We ran rVV10 on 2-manganese tetraphosphide and found that its total magnetic moment per atom is 0.0 Bohr magnetons per atom.
We ran vdW-DF3-opt2 on TiRh (P4/mmm) and found that its longitudinal wave velocity vl is 5.62 km/s, its transverse sound velocity is 2.44 km/s and its Debye temperature is 335 K. Measurements on TiRh (phase not stated) find a Debye temperature of 383 K (calorimetric).
We ran r2SCAN-L on fluorite cadmium difluoride and found that its cell parameter a is 5.407 angstrom. Measurements on it find a = 5.39 Å (cF12).
We ran DFT (PBEsol) on alpha-manganous sulfate and found that its spin moment of manganese is 4.06 μ_B. In the lab, it shows an ordered moment of 4.8 μB (orthorhombic, for Mn, 4.2 K).
We ran r2SCAN meta-GGA on Pb4V2O4(Se2O5)(SeO3)4 (Fdd2) and found that its heat of formation is -1.4 eV per atom.
When barium mercury sulfide (Ba2HgS5) (Pnma, no. 62) is calculated with DFT (PBEsol), the cell parameter a is 12.062 angstrom, the lattice parameter b is 8.554 angstrom and the lattice parameter c is 8.289 angstrom. When it is measured, a = 12.19, b = 8.677, c = 8.371 Å (293 K, diffraction, on the paper's own axes).
We ran BEEF-vdW on rhombohedral bismuth iron oxide (R3c, no. 161) and found that its spin moment of iron is 3.57 μ_B. Measurements on it find an ordered moment of 4.11 μB (rhombohedrally distorted perovskite, single crystal, for Fe).
We ran revPBE+D3 on hexagonal indium mononitride and found that its bulk modulus is 127 GPa. Experiment gives InN (P63mc) a bulk modulus of 125 GPa (wurtzite, X-ray diffraction).
We ran optB86b-vdW on orthorhombic silicon(IV) selenide and found that its heat of formation is -0.4 eV per atom. In experiments on it, the formation enthalpy is -180 kJ/mol (298 K, thermochemical tables).
We ran B3LYP on spinel magnesium chromite and found that its heat of formation is -2.7 eV per atom. Experimentally, it has a formation enthalpy of -1784.1 kJ/mol (298 K).
When zinc-blende ZnS (F-43m, no. 216) is calculated with r2SCAN meta-GGA, the longitudinal wave velocity vl is 5.55 km/s, the transverse sound velocity is 2.96 km/s and the Debye temperature is 361 K. In the lab, it shows a longitudinal speed of sound of 5.38 km/s (sphalerite, isotropic polycrystalline average), a transverse speed of sound of 2.56 km/s (sphalerite, mean value for mineral) and a Debye temperature of 310 K (sphalerite).
When K2CrO4 (Pnma) is calculated with DFT-LDA (remark: the highest of several in any direction), the longitudinal optical phonon frequency at the Γ point is 996 cm-1.
When halite (common salt) (using the r²SCAN-relaxed structure) is calculated with diffusion Monte Carlo, the cohesive energy E_coh is 3.35 eV per atom. Measurements on it find a cohesive energy of 153 kcal/mol.
When perovskite samarium orthochromite is calculated with DFT (PBE), the heat of formation is -2.7 eV per atom.
We ran LAK on hcp Y (P63/mmc) and found that its C33 is 96.5 GPa, its C44 is 27.6 GPa and its C66 is 26.3 GPa. Measurements on it find a C33 of 76.9 GPa (hcp, single crystal, 300 K), a C44 of 24.3 GPa (295 K, measured values compiled by Hearmon) and a C66 of 24.7 GPa.
We ran rev-vdW-DF2 on Bi12GeO20 (I23) and found that its polycrystalline shear modulus G is 33.1 GPa, its E (polycrystalline average) is 83.8 GPa, its polycrystalline Poisson's ratio ν is 0.264, its C11 is 122 GPa, its C12 is 27.6 GPa and its C13 is 27.6 GPa. Experimentally, it has a shear modulus of 34.95 GPa (cubic, single crystal, 295 K, Hill average of single-crystal constants, adiabatic, resonance), a Young's modulus of 82 GPa, a Poisson's ratio of 0.28, a C11 of 128 GPa (point group 23, single crystal) and a C12 of 30.5 GPa (single crystal, 300 K).
We ran HSE06 with spin-orbit coupling on platinum diarsenide (PtAs2) (Pa-3, no. 205) (using the r²SCAN-relaxed structure) and found that its computed band gap Eg is 0.6 eV. In experiments on it, the band gap is 0.8 eV (polycrystal, thermal gap, approximate, sintered sample, from 700-1000 K data, resistivity vs temperature).
When 7M-calcium pyrotantalate is calculated with r2SCANh, the computed direct gap Eg^dir is 4.82 eV.
We ran r2SCANh on CuP2 (P21/c) and found that its heat of formation is -0.2 eV per atom. Experimentally, it has a formation enthalpy of -29 kcal/mol (298 K).
We ran optB88-vdW on alpha-moly disilicide and found that its heat of formation is -0.3 eV per atom. Experiment gives MoSi2 (I4/mmm) a formation enthalpy of -131 kJ/mol, or -0.454 eV/atom (298 K, thermochemical tables).
When the Ce-Rh compound CeRh3 (Pm-3m, no. 221) is calculated with DFT (PBEsol), the heat of formation is -0.6 eV per atom.
We ran optB86b-vdW on α-quartz-type gallium(III) arsenate (P3_121, no. 152) and found that its cell volume per atom is 14 A^3/atom. In the lab, GaAsO4 (P3121) shows a volume of 13.61 Å³/atom (173 K, diffraction).
When zinc-blende CdS (F-43m) is calculated with r2SCAN meta-GGA, the polycrystalline shear modulus G is 17.5 GPa, the E (polycrystalline average) is 47.9 GPa, the polycrystalline Poisson's ratio ν is 0.368, the C11 is 72.8 GPa, the C12 is 54.2 GPa and the C13 is 54.2 GPa. In experiments on CdS (P63mc), the shear modulus is 15 GPa and the Young's modulus is 42 GPa. In experiments on CdS (hexagonal, P63mc), the Poisson's ratio is 0.38 (polycrystal, 293 K).
When stannic fluoride (SnF4) (I4/mmm, no. 139) is calculated with DFT (PBEsol), the cell volume per atom is 14 A^3/atom. When it is measured, the volume is 13.01 Å³/atom (diffraction).
When dibismuth trimolybdenum dodecaoxide (Bi2Mo3O12) (P2_1/c, no. 14) is calculated with HSEsol, the total (electronic + ionic) dielectric constant is 24. Experiment gives Bi2Mo3O12 (P21/c) a static permittivity of 19 (ceramic, at microwave frequency).
When HgSb4S8 (C2/c) is calculated with HSE06 hybrid DFT, the cell volume per atom is 26 A^3/atom. Experiment gives it a volume of 24.23 Å³/atom (diffraction).
When K3YF6 (P21/c) is calculated with B3LYP (remark: the highest polar mode's), the TO phonon wavenumber at the Brillouin zone centre is 403 cm-1.
We ran PBE+U on orthorhombic molybdic anhydride (remark: it relaxed far from the starting structure; the highest of several in any direction) and found that its longitudinal optical phonon frequency at the Γ point is 1025 cm-1.
We ran HSE06 hybrid DFT on BGO (bismuth orthogermanate) and found that its computed direct gap Eg^dir is 5.03 eV. In experiments on it, the band gap is 4.1 eV (eulytite, 298 K, approximate).
When RhGa3 (P42/mnm) is calculated with revTPSS, the cell parameter a is 6.471 angstrom and the lattice parameter c is 6.511 angstrom. As measured, it has a = 6.481, c = 6.527 Å (powder XRD).
We ran HSE06 hybrid DFT on strontium iron arsenide (SrFe2As2) (I4/mmm, no. 139) and found that its computed direct gap Eg^dir is 0.72 eV.
We ran PBE0 on FeGe3K2Se8 (P2_1, no. 4) and found that its computed band gap Eg is 3.0 eV. Experimentally, FeGe3K2Se8 (P21) has a band gap of 1.95 eV (monoclinic).